DFT results

We ran PBE+U on tetragonal LiFeO2 (lithium iron dioxide) [I-42d] and found that its volume is 11.3 Å³/atom.
We ran DFT-r2SCAN on orthorhombic Rb2NiS2 [Immm] and found that its volume is 24.9 Å³/atom.
We ran r2SCAN0 on SrF2 [P-62m] and found that its volume is 14.4 Å³/atom. Experiment gives SrF2 (Fm-3m) a volume of 15.54 Å³/atom (diffraction).
We ran r2SCAN+U on monoclinic Rb7V2Cl11 [C2/m] and found that its volume is 29.2 Å³/atom.
We ran DFT-r2SCAN on orthorhombic HfFe2Ge2 [Pbcm] and found that its volume is 14.5 Å³/atom.
When trigonal CaMn2SnBi [P3m1] is calculated with DFT-r2SCAN, the volume is 27.2 Å³/atom.
When tetragonal Li2Sc3Pd3 [P4mm] is calculated with DFT-PBE, the volume is 18.2 Å³/atom.
When tetragonal MnFe2P2 [I4/mmm] is calculated with DFT-r2SCAN, the volume is 12.2 Å³/atom.